DFT results

- Sc2AlGaN4 (C2/m): PET-OMat-S (machine-learned potential) shear modulus (Hill average) 113.5 GPa, Young's modulus (Hill average) 287.1 GPa, Poisson's ratio (Hill average) 0.264, longitudinal speed of sound in a polycrystal 8.519 km/s, transverse speed of sound in a polycrystal 4.823 km/s, elastic Debye temperature 733.5 K
- NbTa₂Si₆ (#21): PBEsol formation energy -0.61 eV/atom
- Ni5Au (P4/mmm): r²SCAN+rVV10 volume 11.7 Å³/atom
- InY₅ (#123): r²SCAN lattice constant a 3.614 Å, lattice constant c 14.36 Å, density 4.954 g/cm³, mean distance to the nearest neighbour 3.441 Å, mean distance from In to its 8 nearest neighbours 3.271 Å
- InMn₂AgTe₄ (#121), under biaxial strain of +0.75% in the (001) plane: PBEsol magnetic moment 0.00 μB/atom
- BiGaCo₂Nb₂ (#122): PET-OMat-S (machine-learned potential) bulk modulus 146 GPa
- TaGa₂AsO₈ (#65), under biaxial strain of -3.6% in the (010) plane: LDA energy relative to the unstrained cell 58.21 meV/atom, mean in-plane stress, positive in tension -27.12 GPa
- MgP₂ (#33): HISS+SOC theoretical smallest direct gap 2.609 eV
- RbCsSbF₅ (#38), under biaxial strain of -0.8% in the (100) plane: HSE06 theoretical band gap 6.14 eV
- L12 Co₃Ta (#221), under biaxial strain of +1.5% in the (001) plane: rev-vdW-DF2 density of states within about 0.2 eV of the Fermi level 0.965 states/eV per atom, mean Fermi velocity 2.520 10⁵ m/s, energy relative to the unstrained cell 6.502 meV/atom, mean in-plane stress, positive in tension 5.628 GPa
- In₂SeS (#160): HSE06+D3(BJ) theoretical smallest direct gap 1.425 eV
- Hf₂Si₃Ge₅ (#160): HSE06 theoretical band gap 0.58 eV
- SrMg₂S₃ (#164): PBEsol electron effective mass 0.45 m_e
- Zn₂Cd₃Se₄Te (#8): HISS volume 27.2 Å³/atom
- Zn₂Au₂Ba₃As₄ (#164), ε_[1-100] = +1.5%, uniaxial: BEEF-vdW lowest optical phonon at the zone centre (negative if imaginary) 32.42 cm⁻¹
- Ce₂O₂Te (#164): SevenNet-l3i5 (machine-learned potential) volume 21.3 Å³/atom [expt.: Ce2O2Te (I4/mmm): volume = 21.38 Å³/atom (diffraction)]
- Zn₂Cd₂MgO₅ (#44): PBEsol hole mass (harmonic mean over directions) 0.366 m_e, shear modulus (Hill average) 27.42 GPa, Young's modulus (Hill average) 76.54 GPa, Poisson's ratio (Hill average) 0.396, longitudinal speed of sound in a polycrystal 5.277 km/s
- wurtzite-derived Zn₂SbN₃ (#36): r²SCAN (remark: without LO-TO splitting) highest zone-center phonon 708 cm-1
- wurtzite AlP (#186): r²SCAN volume 20.5 Å³/atom
- AgHg2TlSe2S2 (Cm): PET-MAD-S 1.6 (machine-learned potential) (remark: without LO-TO splitting) highest zone-center phonon 258 cm-1
- NiTiSi₄ (#166), ε_[11-20] = +1.5%, uniaxial: PBEsol (remark: without LO-TO splitting) highest zone-center phonon 417 cm-1
- Pt₂Ti (#139): PBEsol resistivity times mean free path, ρλ (in the basal plane) 9.186 10⁻¹⁶ Ω m², resistivity times mean free path, ρλ (along c) 19.15 10⁻¹⁶ Ω m²
- perovskite MgKF₃ (#221): M08-HX theoretical band gap 12.78 eV
- Al₄Co₅Si (#123): LDA density of states within about 0.2 eV of the Fermi level 0.587 states/eV per atom, spin polarisation near the Fermi level 15.43 %, largest spin moment on one atom 0.407 μB